First-principles data

Ru2CrLi [#225] | GGA-PBE | volume 12 Å³/atom
B35 iron germanide, FM | LDA | volume 13 Å³/atom; vs experiment: FeGe (P213): volume 12.89 Å³/atom (diffraction)